Simulation summary

OsCu5 in Cmmm (on the lattice of OsPt5) was studied in MACE-MPA-0 (machine-learned potential) (remark: without LO-TO splitting), where its highest-frequency Γ mode without LO–TO splitting equals 132 1/cm.
Within HISS, orthorhombic SrAlGaPo4 in I222 (remark: without LO-TO splitting) is found to have a highest-frequency Γ mode without LO–TO splitting of 303 1/cm.
W2Mo2Te5Se3 in Pm was studied in r2SCAN+rVV10, where its mean Se–neighbor distance (3 nearest neighbors) equals 2.540 Å and its mean Te–neighbor distance (3 nearest neighbors) equals 2.718 Å.
tetragonal Hf2ZrGeO8 in I-4 was studied in DFT-HSE06, where its cell parameter a equals 4.989 Å, its lattice parameter c equals 10.44 Å, its volumetric mass density equals 8.295 g/cm3 and its avg. NN distance rNN equals 1.937 Å.
tetragonal SrPt2GaAl in I-4m2 was studied in DFT-HSE06, where its calculated band-gap energy equals 0.00 eV.
Within DFT-PBEsol, monoclinic Fr2MnCdBrCl5 in Cm is found to have an incompressibility of 15 GPa.
tetragonal Fe2CoGe in P4/mmm (under biaxial strain of +1% in the (100) plane) was studied in HISS, where its atomic volume equals 13.6 Å^3/atom.
PdAgCu in P3m1 was studied in EAM (force field), where its Hill shear modulus equals 38.54 GPa, its Young's modulus (Voigt–Reuss–Hill average) equals 106.0 GPa, its elastic constant C11 equals 209.8 GPa, its elastic constant C12 equals 116.9 GPa, its elastic constant C13 equals 99.26 GPa and its elastic constant C33 equals 217.2 GPa.
Within DFT-PBEsol, hexagonal YGaCO in P63mc is found to have a θD from elastic constants of 562.5 K.
Within MACE-MPA-0 (machine-learned potential), rhombohedral Sn2GeSi7 in R3m is found to have a lowest optical-branch frequency at the BZ center (negative for an imaginary mode) of 46.66 1/cm.
Within DFT (LDA), α-Ge3N4 (under biaxial strain of +3.6% in the (11-20) plane) is found to have an atomic volume of 12.6 Å^3/atom.
Within r2SCAN+D3(BJ), monoclinic PoCl in C2/m (under biaxial strain of +2.25% in the (001) plane, other dimensions fixed) is found to have an energy relative to the unstrained structure of 5.841 meV per atom and a mean biaxial stress (tension positive) of 1.224 GPa.
Within PET-MAD-S 1.6 (machine-learned potential), zinc-blende BP in F-43m is found to have an atomic volume of 11.7 Å^3/atom. As measured, it has a volume of 11.68 Å³/atom (diffraction).
Within DFT-HSE06, monoclinic TaNbPd10 in C2/m is found to have a mean density of states in a window of roughly ±0.4 eV centred on EF of 0.369 states/eV per atom.
Within HISS, Ti3Zn2Ga in P4/mmm (+0.75% biaxial strain in the (001) plane) is found to have a mean density of states in a window of roughly ±0.2 eV centred on EF of 0.606 states/eV per atom, an energy relative to the unstrained structure of 1.230 meV per atom and a mean biaxial stress (tension positive) of 1.307 GPa.
Ca2Mg3Cu in R-3m was studied in DFT-HSE06, where its mean density of states in a window of roughly ±0.2 eV centred on EF equals 0.601 states/eV per atom.
Within DFT-HSE06, MgHg3S2Te2 in Amm2 is found to have a formation energy from the elements of -0.48 eV/atom.
Within MACE-MPA-0 (machine-learned potential), tetragonal AgCd2GaO4 in I-42m is found to have an incompressibility of 87 GPa.
tetragonal Mg2Zn3O5 in I-4m2 was studied in PET-OMat-S+D3(BJ) (machine-learned potential), where its atomic volume equals 12.1 Å^3/atom.
orthorhombic CaNiGa2 in Cmcm (lattice parameters set to CaZnGa2 values) was studied in DFT-PBEsol, where its room-temperature resistivity equals 28.4 micro-ohm cm.
orthorhombic LuAlTa2O8 in Imm2 was studied in DFT-PBEsol, where its transverse acoustic velocity vT in polycrystalline form equals 3.384 km/s and its θD from elastic constants equals 498.2 K.
Within DFT-PBEsol, monoclinic Au2Ag8InSb in C2/m (external pressure of 2.5 GPa) is found to have a lowest optical-branch frequency at the BZ center (negative for an imaginary mode) of 54.77 1/cm.
Within DFT-HSE06, orthorhombic GeTiO4 in Pmc21 (remark: doubtful: it relaxed to a cell whose proportions differ from the given one's by over 8%) is found to have a calculated minimum vertical band gap of 4.595 eV.
monoclinic LuNbS4 in P2/c was studied in DFT-PBEsol, where its atomic volume equals 20.4 Å^3/atom.
Within DFT-r2SCAN, tetragonal RhNi2AgAl4 in P4/mmm is found to have a mean density of states in a window of roughly ±0.2 eV centred on EF of 0.429 states/eV per atom.
In2S3 in C2/m was studied in DFT-r2SCAN, where its formation energy from the elements equals -0.76 eV/atom. Experiment gives In2S3 (I41/amd) a formation enthalpy of -355.8 kJ/mol (298 K).
trigonal GaAl2N3 in P31m was studied in DFT-r2SCAN, where its atomic volume equals 10.7 Å^3/atom.
MgZnTe2 in Pmc21 (+2.4% biaxial strain in the (100) plane) was studied in CHGNet 0.3.0 (machine-learned potential), where its atomic volume equals 32.4 Å^3/atom.
tetragonal Sc4ZrCu in P4/mmm was studied in vdW-DF2, where its formation energy from the elements equals -0.09 eV/atom.
Within PET-OMAD-S (machine-learned potential), cubic HfMo in Fd-3m is found to have an atomic volume of 17.6 Å^3/atom.
hexagonal BaAg2 in P6/mmm was studied in MACE-MPA-0 (machine-learned potential), where its elastic constant C44 equals 17.25 GPa, its Hill-averaged Poisson ratio equals 0.283, its speed of sound (longitudinal, polycrystalline) equals 2.788 km/s, its transverse acoustic velocity vT in polycrystalline form equals 1.534 km/s and its θD from elastic constants equals 162.2 K.
Within DFT-HSE06, tetragonal TaSiP in P4/nmm (lattice parameters set to TaSiAs values) is found to have a calculated band-gap energy of 0.00 eV.